First-principles data

Compound & Space group & Theory & Remark & Formation energy [eV per atom] & experiment \\
\hline
Hg$_2$SeSnTe$_2$ & P3m1 & PET-OMat-S (machine-learned potential) & doubtful: it includes the strain energy of another functional's geometry & -0.1 & - \\
As$_3$In$_2$NSc$_2$ & I4/mmm & GGA-PBEsol & - & -0.5 & - \\
MoS$_2$Se$_2$Ta & P3m1 & LAK & doubtful: it includes the strain energy of another functional's geometry & -0.9 & - \\
byströmite (MgO$_6$Sb$_2$) & - & r²SCAN & - & -2.0 & formation enthalpy -1743 kJ/mol (bystromite (tetragonal), powder, 298.15 K, high-temperature oxide melt solution calorimetry) \\